Task: estimate the r2SCAN, at 300 K with vibrations result for Ba2Hf7O16 (R-3).
Answer: volume at 300 K with vibrations by r2SCAN 13.06 Å³ per atom

Q: What does r2SCAN, at 300 K with vibrations give for CoNiSi (Pnma)?
A: The volume at 300 K with vibrations by r2SCAN is 10.76 Å³ per atom.

In the lab, PrNi (Cmcm) shows a volume of 22.06 Å³/atom (diffraction).
Q: What does r2SCAN, at 300 K with vibrations give for PrNi (Cmcm)?
A: The volume at 300 K with vibrations by r2SCAN is 22.55 Å³ per atom.

Task: estimate the r2SCAN, at 300 K with vibrations result for Ti$_{2}$GeC MAX phase (P6$_{3}$/mmc, #194).
Answer: volume at 300 K with vibrations by r2SCAN 13.44 Å³ per atom

Experiment gives PbGa2O4 (Ama2) a volume of 15.07 Å³/atom (diffraction).
Q: What does r2SCAN, at 300 K with vibrations give for the lead gallium oxide PbGa$_{2}$O$_{4}$ (Ama2, #40)?
A: The volume at 300 K with vibrations by r2SCAN is 15.29 Å³ per atom.

Task: estimate the r2SCAN, at 300 K with vibrations result for SrCa3O4 (Pm-3m).
Answer: volume at 300 K with vibrations by r2SCAN 14.94 Å³ per atom

Q: What does r2SCAN, at 300 K with vibrations give for ordered Hf$_{0.5}$Zr$_{0.5}$Fe$_{2}$ (F$\bar{4}$3m, #216)?
A: The volume at 300 K with vibrations by r2SCAN is 14.82 Å³ per atom.

Experiment gives ZnGeP2 (I-42d) a volume of 20.05 Å³/atom (diffraction).
Q: What does r2SCAN, at 300 K with vibrations give for chalcopyrite zinc germanium diphosphide (I$\bar{4}$2d, #122)?
A: The volume at 300 K with vibrations by r2SCAN is 20.06 Å³ per atom.